Computed values

Crystal	Space group	Functional	V/N [A^3/atom]	measured
Li2CoGeO4	Pmn21	r2SCAN+U	11	-
MnNb$_4$N$_5$	R$\bar{3}$m	DFT-r2SCAN	11	-
lanthanum metaborate (LaB$_3$O$_6$)	P2$_1$	DFT-PBE	9	LaB3O6 (C2/c): volume 10.53 Å³/atom (diffraction)
Ba$_2$Ca$_2$Fe$_4$O$_9$	P4/mmm	DFT-r2SCAN	13	-
Cr$_2$UO$_6$	P$\bar{3}$1m	r2SCAN+U	11	volume 11.07 Å³/atom (diffraction)
Hf3GeN	Cmcm	r2SCAN+rVV10	16	-
Na$_2$FeO$_3$	P$\bar{3}$m1	r2SCAN+U	11	-
FeAs$_2$O$_6$	P$\bar{3}$1m	r2SCAN+U	10	-
FeZrF$_6$	Immm	r2SCAN+U	17	-
BeGa$_2$S$_4$	I$\bar{4}$	HSEsol	19	-
BaMgAsH	P4/nmm	DFT-r2SCAN	23	-
RbRu$_2$O$_4$F$_3$	C2	r2SCAN+rVV10	14	-
Ag$_3$FeO$_4$	C2/m	r2SCAN+U	13	-
Rb$_4$V$_2$O$_7$	C2/m	r2SCAN+rVV10	19	-
BaCu$_2$Se$_2$	Pnma	r2SCAN+D3	21	volume 21.78 Å³/atom (diffraction)
HgAu$_2$O$_2$	P4$_1$2$_1$2	r2SCAN+rVV10	16	-
tetragonal strontium titanium oxide	-	DFT-HSE06	12	volume 11.84 Å³/atom (diffraction)
Y3Pt2	P4/mbm	DFT-r2SCAN	24	-
lithium ditellurite (Li$_2$Te$_2$O$_5$)	Pccn	DFT-r2SCAN	14	volume 14.24 Å³/atom (diffraction)
NaNiAs	P4/nmm	DFT-r2SCAN	18	-
Mg2ScRuO6	P1	DFT-r2SCAN	11	-
Ho$_3$Ta$_2$B$_{10}$	P6/mmm	DFT-PBE	11	-
Fe$_3$O$_2$Br$_5$	Imm2	PBE+U	32	-
thallium(I) tungstate (Tl$_2$WO$_4$)	I$\bar{4}$2d	DFT-PBE	25	-
LaPtIn4	Cmcm	DFT-r2SCAN	24	-
Sc$_2$Hf$_5$O$_{13}$	P1	DFT-r2SCAN	11	-
Li$_5$CuO$_4$	C2/m	DFT-r2SCAN	10	-
CsVCl6	F-43m	DFT-r2SCAN	33	-
GeSb$_4$Te$_4$	P$\bar{3}$m1	vdW-DF3-opt2	31	-
YSc3O5	Cmcm	DFT-PBE	12	-
Cr$_2$SeS$_2$	C2/m	DFT-r2SCAN	18	-
CdAl2Se4	Fd-3m	r2SCAN+rVV10	23	CdAl2Se4 (I-4): volume 25.20 Å³/atom (diffraction)